DFT results

crystal & symmetry & system & method & remark & result & expt. \\
\hline
InAu$_3$ & Fm$\bar{3}$m & - & DFT (PBEsol) & - & near-Fermi-level density of states (DOS, window half-width ≈ 0.4 eV) 0.286 states/eV per atom & - \\
BaCaSn & - & (001) surface slab, ~10 Å thick & DFT (r2SCAN) & - & electron affinity (EA) 1.91 eV & - \\
SrPd$_2$Zn & C2/m & neutral missing Zn atom (site 2 of 2), 36-site supercell, all Δμ = 0 relative to the elemental phases & PET-OMAD-S (machine-learned potential) & - & formation energy E$_f$ 1.57 eV & - \\
ordered PtGe$_{0.5}$Sn$_{0.5}$ & Pmmn & (100) face, film thickness 6.0 Å & DFT (r2SCAN) & - & surface energy σ 1.09 J/m2 & - \\
Ga$_5$AlP$_2$Sb$_4$ & P1 & neutral missing Ga atom (site 1 of 3), 24-atom supercell & DFT (r2SCAN) & - & average outward movement of the atoms coordinating the defect site -0.223 Å; max. displacement of host atoms 0.357 Å & - \\
Cd$_2$Si & Fm$\bar{3}$m & - & DFT (LDA) & - & V/N 20.6 Å^3/atom & - \\
Y$_2$Rh$_2$Au & P4/mbm & (100) face, film thickness 10.7 Å & WC & - & near-Fermi-level density of states (DOS, window half-width ≈ 0.2 eV) 0.577 states/eV per atom & - \\
MoSSe & Pmma & - & rev-vdW-DF2 & - & computed largest eigenvalue gap in the neighborhood of the Fermi level 0.773 eV; computed E$_{LUMO}$ − E$_{HOMO}$ 0.773 eV & MoSSe (P3m1): optical gap = 1.78 eV (film, 1 layer, 0 K, photoluminescence of the neutral exciton) \\
ScZrTi$_2$P$_2$ & I4mm & (100) face, film thickness 3.7 Å & DFT (LDA) & - & near-Fermi-level density of states (DOS, window half-width ≈ 0.2 eV) 1.694 states/eV per atom & - \\
ZrCo$_3$B$_2$ & R$\bar{3}$m & Y dopant on a Zr site (site 1 of 2), 1/6 substitution & hybrid DFT (HSE06) & doubtful: it includes the strain energy of another functional's geometry & substitution energy 0.92 eV & - \\
HfAg4Au4 & Cm & - & DFT (LDA) & - & near-Fermi-level density of states (DOS, window half-width ≈ 0.4 eV) 0.477 states/eV per atom & - \\
RbK₂OsO₄ & I-4m2 & (1 0 0)-oriented surface, 15.8 Å thick film & DFT (r2SCAN) & - & largest atomic spin magnetic moment 0.460 Bohr magnetons & - \\